Simulation summary

| Formula | Symmetry | Case | experiment | Method | Remark | Calculated band gap [eV] |
|---|---|---|---|---|---|---|
| Ge | - | (001) face, 8.6 Å film, hydrogen-capped | - | DFT (PBEsol) | - | 1.12 |
| BiSbSe2Te | R3m, rhombohedral | 2D sheet, 2 layers | bulk BiSbSe2Te (alloy, R-3m): band gap 0.16 eV (300 K, onset of infrared transmittance) | PBE+D3(BJ) | - | 0.57 |
| As2Si3O9 | P63/m | - | - | HSE06 hybrid DFT | - | 6.35 |
| TiTaSi4 | F222 | (110) surface, 8.3 Å film | - | DFT (PBEsol) | - | 0.00 |
| Ge2SnN4 | I-42d, tetragonal | - | - | HSE06@PBE | - | 2.02 |
| beta-quartz-type BeF2 | - | (10-11) face, 6.6 Å film | - | r2SCAN meta-GGA | - | 7.69 |
| SrSnN2 | P4/nmm | (100) surface, 6.0 Å film | - | TPSS | - | 0.00 |
| CuPt-ordered GaP0.5As0.5 | - | - | GaP0.5As0.5 (alloy, F-43m): band gap 2.05 eV | DFT-LDA | - | 0.91 |
| Ge2Sb2Se3S2 | Cm | - | - | DFT-LDA | doubtful: the gap is so narrow that the bands may be crossed or inverted | 0.02 |
| rock-salt NbC | Fm-3m | (001) surface, 17.7 Å film | bulk NbC (NaCl type, Fm-3m): band gap 0 eV (a metal, no gap) | DFT-LDA | - | 0.00 |
| Ga6P3Sb2As | C2, monoclinic | (100) face, 18.4 Å film | - | r2SCAN meta-GGA | - | 0.99 |
| rocksalt ScN | Fm-3m, cubic | (001) face, 6.8 Å film | bulk ScN (Fm-3m): band gap 0.9 eV | HSE06 hybrid DFT | - | 1.17 |